First-principles data

Crystal, Symmetry, Case, Method, Calculated energy band gap [eV], measured
monoclinic AsB3O6, C2, -, PBE0, 6.91, -
Zn4TeS3, P63mc, -, HSE06, 2.70, -
trigonal ordered Cd0.125Hg0.5Zn0.375Te, P3m1, -, HSE12s, 0.69, -
orthorhombic S, C222_1, under biaxial strain of -0.75% in the (001) plane, HSE06+D3, 2.88, unstrained S (Fddd): band gap 2.6 eV (300 K)
tetragonal Cu2ZnBr4, P-42m, -, GFN1-xTB (tight binding), 2.70, -
In5AsSb4, I-4, -, optPBE-vdW, 0.00, -
Tl2HSeBr, P21/m, -, M05-2X, 4.49, -
Cd3Hg2S3Se2, R3m, -, HISS, 1.15, -
PtTe5, Cmmm, at 1.5 GPa, HSE06, 0.00, -
A15 V3Ge, -, strained +2.4% in shear between [001] and [110], HSE06, 0.00, "unstrained V3Ge (Pm-3n): band gap 0 eV (a metal, no gap)"
V2MoRh, P4/mmm, -, PBEsol, 0.00, -
NiNbP2, P63/mmc, on the lattice of NiMoP2, HSE06, 0.00, -
rhombohedral ordered In0.2Al0.8P0.8Sb0.2, R3m, lattice parameters set to InAl4P4As values, HISS, 0.97, -
trigonal Ba3SrNb2O9, P-3m1, +1% [11-20] uniaxial strain, GW (G₀W₀@HSE06), 4.97, -
GaAl3As2Sb2, P3m1, +1.12% shear strain between [0001] and [11-20], HSE06, 0.42, -
hexagonal MoO3, P6_3, under biaxial strain of -1.2% in the (10-10) plane, B1WC, 3.51, unstrained MoO3 (Pnma): optical gap 3.05 eV (approximate)
monoclinic ordered Sc0.5Al0.25Ga0.25N, C2/m, -, r2SCAN, 1.54, -
tetragonal ScAl4Sb5, I-4, -, evGW0@r²SCAN, 1.94, -
CdAlBiSe, R3m, -, M06-2X, 2.20, -
rock-salt TaC, Fm-3m, +3% uniaxial strain along [110], HSE06, 0.00, -
AlLa2, C2/c, -, HSE06, 0.00, -
zinc-blende InN, -, +1% [110] uniaxial strain, PBEsol, 0.00, "unstrained InN (zincblende, F-43m): band gap 0.61 eV (direct)"
CsAgSiF6, P312, -, r2SCAN, 3.93, -
orthorhombic Sr2Y2NaAgSe6, Amm2, -, r²SCAN0, 3.30, -
Fe2Co, Fd-3m, on the lattice of Fe2Pd, HSE06, 0.00, -
orthorhombic ordered Ga0.5Al0.5P0.25As0.75, Fmm2, under biaxial strain of +1.5% in the (001) plane, HSE06, 1.88, -
cubic WMo2Cr, F-43m, under biaxial strain of -1.5% in the (001) plane, LDA, 0.00, -
NaLiHg2I6, Cm, -, HSE06, 2.38, -
rhombohedral Al2GaAs3, R3, lattice parameters set to Al2GaP3 values, rev-vdW-DF2, 1.29, -
trigonal Ca3S2Te, P-3m1, under biaxial strain of -0.75% in the (0001) plane, DD-r²SCANH, 2.45, -
orthorhombic Cs2Pd3Se4, Fmmm, -, DD-r²SCANH, 2.10, -
orthorhombic Al3AsSb2, Imm2, at 3 GPa, PBE0, 2.30, -